formula, symmetry, case, functional, average volume per atom [A^3/atom], observed
Sr2Nb2O7, Cmc21, -1% biaxial strain in the (100) plane, r2SCAN, 14, unstrained Sr2Nb2O7 (Cmc21): volume 13.58 Å³/atom (diffraction)
K2NiF4-type MnO₄Sr₂, -, -, r2SCAN, 13, volume 12.80 Å³/atom (diffraction)